Computed values

O3-NaScO2 by SCAN → theoretical band gap 4.60 eV
AlBNP (P3m1), -1% uniaxial strain along [11-20] by rSCAN → theoretical band gap 1.43 eV
α-AlF3 (R-3c, rhombohedral) by PBE0@PBE → theoretical band gap 11.06 eV; vs measured: band gap 11.0 eV (approximate value)
cristobalite-type BAsO4, at a pressure of 2.5 GPa by mBJ → theoretical band gap 6.79 eV
zinc-blende AlAs, uniaxial [110] strain of -2.4% by AM05 → theoretical band gap 1.19 eV; vs measured: unstrained AlAs (F-43m): band gap 2.2 eV (0 K)
ZrHfN2 (R-3m, rhombohedral) by vdW-DF2 → theoretical band gap 0.00 eV
ScInN2 (P4/mmm, tetragonal), +3.6% shear, axes [001] and [110] by GW (G0W0 from PBE) → theoretical band gap 1.15 eV
kotulskite (PdTe) (P6_3/mmc, hexagonal), -0.75% (0001) biaxial strain by LDA → theoretical band gap 0.00 eV; vs measured: unstrained PdTe (P63/mmc): band gap 0 eV (a metal, no gap)
KNaF2 (P4/mmm, tetragonal) by PBE → theoretical band gap 5.45 eV
GaInP2 (P3m1, trigonal) by PBE0@PBE → theoretical band gap 2.07 eV; vs measured: GaInP2 (alloy, F-43m): band gap 1.9 eV (295 K)
perovskite KMgF3 (Pm-3m), at 9 GPa by r2SCAN → theoretical band gap 9.07 eV
rock-salt CaO by HSE06@PBE → theoretical band gap 5.61 eV; vs measured: band gap 6.9 eV (rocksalt)
Ga2AlN3 (I-4m2, tetragonal) by HSE06@PBE → theoretical band gap 3.75 eV; vs measured: Ga2AlN3 (alloy, P63mc): band gap 4.09 eV (film, photoluminescence peak)
Ti2RuAl (Fm-3m, cubic) by LDA → theoretical band gap 0.00 eV
B3N2P (I-4m2, tetragonal), -2% (100) biaxial strain by GFN1-xTB (tight binding) → theoretical band gap 3.20 eV
zinc-blende GaP (F-43m) by GW (G0W0 from PBEsol) → theoretical band gap 2.09 eV; vs measured: band gap 2.3 eV (zincblende, 300 K)
MgAl7 (P-6m2, hexagonal) by PBEsol → theoretical band gap 0.00 eV
BN (F-43m), +1.5% uniaxial strain along [110] by HSE06@PBE → theoretical band gap 5.65 eV; vs measured: unstrained BN (cubic, F-43m): band gap 6.0 eV
LiInO2 (I41/amd) by PBEsol → theoretical band gap 1.92 eV; vs measured: band gap 4.0 eV (tetragonal, powder, UV-vis diffuse reflectance)
rhombohedral GeTe by PBE → theoretical band gap 0.55 eV; vs measured: optical gap 0.8 eV (crystalline, approximate absorption edge, probably Burstein-shifted above the true gap)
scheelite-type KTcO4 by B3LYP → theoretical band gap 5.09 eV
Na2In (I4/mcm) by r2SCAN → theoretical band gap 0.00 eV
Li2O (Fm-3m) by PBE → theoretical band gap 5.03 eV; vs measured: optical gap 6.6 eV (optical absorption)
LiBaAs (P-6m2, hexagonal), at a pressure of 0.5 GPa by HSE06@PBE → theoretical band gap 1.23 eV